When ScY₃ [Cmcm, #63] is calculated with r2SCAN meta-GGA, the resistivity–mean free path product along the worst axis is 34.9 ×10⁻¹⁶ Ω m² and the current spin polarisation P is 2 %.

We ran HSE06 hybrid DFT on CoCuMg₆O₈ [P4/mmm, #123] and found that its computed Eg is 0.78 eV.

When CoInLa₃ [P1, #1] is calculated with r2SCAN meta-GGA, the mean atoms-in-molecules (AIM) basin volume for La is 29.1 Å³, the mean atoms-in-molecules (AIM) basin volume for Co is 19.9 Å³ and the mean atoms-in-molecules (AIM) basin volume for In is 37.1 Å³.

When Ce₅Sn₃ [P6₃/mcm, #193] is calculated with r2SCAN meta-GGA, the volume per atom is 32.5 A^3/atom. When Ce5Sn3 (I4/mcm) is measured, the volume is 30.59 Å³/atom (diffraction).

We ran r2SCAN meta-GGA on IrSiY₂ [Amm2, #38] and found that its ε2^inter(0.5 eV) is 50, its ε2^inter(0.75 eV) is 40, its ε2^inter(1 eV) is 42, its ε2^inter(1.25 eV) is 32, its ε2^inter(1.5 eV) is 30 and its ε2^inter(2 eV) is 18.

When Br₄FeTl [Pnna, #52] is calculated with r2SCAN+U+rVV10, the Vzz at the Tl nucleus is -2.07 ×10²¹ V/m², the EFG asymmetry parameter η at the Tl site is 0.61, the Vzz at the Fe nucleus is -1.51 ×10²¹ V/m² and the EFG asymmetry parameter η at the Fe site is 0.51.

When Mg3Mo2Al18 [Fd-3m] is calculated with r2SCAN meta-GGA, the mean atoms-in-molecules (AIM) basin volume for Mg is 7.3 Å³, the mean atoms-in-molecules (AIM) basin volume for Mo is 33.7 Å³ and the mean atoms-in-molecules (AIM) basin volume for Al is 16.5 Å³.

When Bi₃NbO₉Ti [I4mm, #107] is calculated with r2SCAN meta-GGA, the effective hole mass parallel to the ab plane is 0.90 m_e.

We ran r2SCAN meta-GGA on CmB₃O₆ [C2/c, #15] and found that its largest local spin moment inside an integration sphere is 6.46 Bohr magnetons.

When Ba₃Sn₃Zn [C2/m, #12] is calculated with r2SCAN meta-GGA, the Vzz at the Zn nucleus is -2.07 ×10²¹ V/m², the EFG asymmetry parameter η at the Zn site is 0.55, the Zn quadrupolar coupling constant CQ (absolute value) is 6.11 MHz and the highest Zn NQR frequency is 1.74 MHz.

We ran r2SCAN + SOC on KO₃Sb [Pn3̄, #201] and found that its valence-band spin splitting Δv is 0.00 meV, its coefficient α of the SOC-induced valence-band spin splitting is 0.00 eV Å, its spin splitting of the conduction band is 0.00 meV and its conduction-band spin-splitting constant α is 0.00 eV Å.

When H₃RbSi [P2₁/m, #11] is calculated with r2SCAN + SOC, the r²SCAN energy gap with spin-orbit interaction is 2.29 eV.

We ran r2SCAN meta-GGA on Ti4VMn5 [P4/mmm] and found that its mean atoms-in-molecules (AIM) basin volume for Ti is 10.5 Å³, its mean atoms-in-molecules (AIM) basin volume for V is 11.7 Å³ and its mean atoms-in-molecules (AIM) basin volume for Mn is 16.6 Å³.

We ran HSE06 hybrid DFT on Cu₃Hf₄O₁₂Sr [Im3̄, #204] and found that its maximum magnitude of the atomic-sphere moment μ(Cu) is 0.74 Bohr magnetons.

We ran r2SCAN meta-GGA on AgCrHfS4 [P2] and found that its mean atoms-in-molecules (AIM) basin volume for Ag is 19.2 Å³, its mean atoms-in-molecules (AIM) basin volume for Cr is 9.7 Å³, its mean atoms-in-molecules (AIM) basin volume for Hf is 12.0 Å³ and its mean atoms-in-molecules (AIM) basin volume for S is 25.6 Å³.

When Na2Be2Si3O9 [Pnma] is calculated with r2SCAN meta-GGA, the formation energy relative to the convex hull is 5 meV/atom, the cohesive energy per atom is 5.95 eV atom⁻¹ and the ρ is 2.57 g/cc.